| Compound | Space group | Case | Theory | Remark | Result | lab value |
|---|---|---|---|---|---|---|
| KBaVF6 | P3m1 | neutral Li interstitial, 27-atom cell | HSE | - | calculated widest gap near the Fermi level 3.287 eV; calculated gap between filled and empty levels 0.104 eV; net spin moment of the cell 7 μB; largest spin moment on one atom 2.038 μB | - |
| BaPb2I6 | R-3m | - | HSEsol | - | calculated widest gap near the Fermi level 2.865 eV; calculated gap between filled and empty levels 2.865 eV | - |
| wurtzite ZnSe | P6₃mc | Sn_{Zn} center, site fraction 1/18 | mBJ | - | calculated widest gap near the Fermi level 1.570 eV; calculated gap between filled and empty levels 1.570 eV | undoped ZnSe (wurtzite, P63mc): band gap = 2.79 eV (300 K, direct) |
| SrAgCrSe3 | P21/m | neutral Cr vacancy, 24-atom cell | GGA-PBEsol | doubtful: the moment doesn't fit the electron count, so bands are partly filled on this k-mesh | calculated widest gap near the Fermi level 0.292 eV; calculated gap between filled and empty levels 0.000 eV | - |
| Ga₅NPAs₃ | Imm2 | - | r²SCAN | - | calculated widest gap near the Fermi level 0.504 eV; calculated gap between filled and empty levels 0.504 eV | - |
| KNb3O8 | P21/m | - | r2SCAN-L | - | calculated widest gap near the Fermi level 2.783 eV; calculated gap between filled and empty levels 2.783 eV | KNb3O8 (Cmcm): optical gap = 3.7 eV (at an unstated temperature, on a powder) |
| AgZn₂AlTe₄ | I4̄2m | - | DD-r2SCANH | - | calculated widest gap near the Fermi level 2.131 eV; calculated gap between filled and empty levels 2.131 eV | - |
| YSc4In3N8 | Cm | P substituting for N (site 7 of 8), 1 in 16 | DD-RSH-CAM | - | calculated widest gap near the Fermi level 2.145 eV; calculated gap between filled and empty levels 2.145 eV | - |